Calculated properties

HSE06 gives the (101) surface of Mo3Nb2Ta in P4/mmm (film thickness 12.1 Å) a calculated band gap of 0.00 eV.

PBEsol+SOC gives zinc blende AlAs a calculated band gap of 1.24 eV. When it is measured, the band gap is 2.16 eV (cubic, indirect).

BEEF-vdW predicts that the (110) surface of Ni2Co5Mn3 in P4/mmm (film thickness 3.4 Å) (remark: not the ground state) has a calculated band gap of 0.00 eV.

PBEsol predicts that the (100) surface of KP in P2_12_12_1 (film thickness 9.0 Å) has a calculated band gap of 0.17 eV.

BEEF-vdW gives Ga2Y3Ge2 in C2/m a calculated band gap of 0.00 eV.

HSE06 gives the (010) surface of Li2ZrO3 in Cmmm (4.7 Å film) a calculated band gap of 5.28 eV. In the lab, bulk Li2ZrO3 (C2/c) shows a smallest direct gap of 5.5 eV (powder, UV-vis diffuse reflectance).

HISS predicts that the (010) surface of WTiB2 in Pmc2_1 (film thickness 9.0 Å) has a calculated band gap of 0.00 eV.

HSE06 gives the (11-20) surface of NbLaSi3 in P6_3/mmc (film thickness 9.3 Å) a calculated band gap of 0.00 eV.

PBEsol predicts that RhLa2As2 in P6_3/mmc has a calculated band gap of 0.00 eV.

PBEsol predicts that CoMoTi2 in P4/mmm has a calculated band gap of 0.00 eV.

HSEsol gives AmP in Fm-3m a calculated band gap of 0.00 eV.

PBEsol predicts that a (010) slab of Ni2ZrMg (thickness ≈ 10 Å, indices referred to the ordered cell, In substituted for the outermost Mg) has a calculated band gap of 0.00 eV.

HSE12 predicts that Ru2CaAs2 in I4/mmm has a calculated band gap of 0.00 eV.

HISS predicts that the (11-20) surface of In4P3As in P3m1 (film thickness 8.4 Å) has a calculated band gap of 2.37 eV.

r²SCAN gives the (10-11) surface of Al7Ta6 in R-3m (film thickness 4.4 Å) a calculated band gap of 0.00 eV.

r2SCAN+SOC predicts that AlIrMo in Imma has a calculated band gap of 0.00 eV.

HSE06 gives the (100) surface of MnBaPF in P4/nmm (film thickness 3.9 Å) a calculated band gap of 0.00 eV.

HISS predicts that the (100) surface of GaIn4AsSb4 in Imm2 (film thickness 9.0 Å) has a calculated band gap of 1.27 eV.

M06-SX gives BiSr4SbO in Cmcm a calculated band gap of 1.49 eV.

LDA gives the (110) surface of NbP2 in C2/m (film thickness 9.0 Å) a calculated band gap of 0.00 eV.

r²SCAN gives the (100) surface of NaAgIn2Te4 in I-42m (12.8 Å film) a calculated band gap of 0.78 eV.

HSE06 gives the (311) surface of L12 Co3Ta (film thickness 4.3 Å) a calculated band gap of 0.00 eV.

HSE06 gives the (110) surface of Y2CoAl in P4/mmm (9.6 Å film) a calculated band gap of 0.00 eV.

BLYP predicts that Pb2Bi2AsPO10 in P1 has a calculated band gap of 3.25 eV.

LDA gives the (110) surface of CV2 in Pbcn (3.5 Å film) a calculated band gap of 0.00 eV. When bulk VC0.5 (alloy, orthorhombic, Pbcn) is measured, the band gap is 0 eV (a metal, no gap).

r2SCAN+D3(BJ)-ATM gives InSbS3 in C2/m a calculated band gap of 1.35 eV.

r²SCAN gives the (010) surface of BiAuBaSe3 in P2_1/m (film thickness 4.2 Å) (remark: doubtful: the cells may differ in a second way, such as a distortion that only some of them made, so their differences needn't come from the stated change) a calculated band gap of 1.68 eV.

PBEsol gives the (100) surface of Rb2NiCl5 in I4mm (7.0 Å film) a calculated band gap of 0.67 eV.

PBEsol+D3(BJ) gives BiAg3Rb2CsSb in R3m a calculated band gap of 1.19 eV.

HSE06 predicts that Rh8Ir in I4/mmm has a calculated band gap of 0.00 eV.

r2SCAN+SOC predicts that the (010) surface of Pd3Ag2Sn in Cmmm (6.1 Å film) has a calculated band gap of 0.00 eV.

r²SCAN predicts that the (110) surface of AlZnLa in C2/m (film thickness 15.8 Å) has a calculated band gap of 0.00 eV.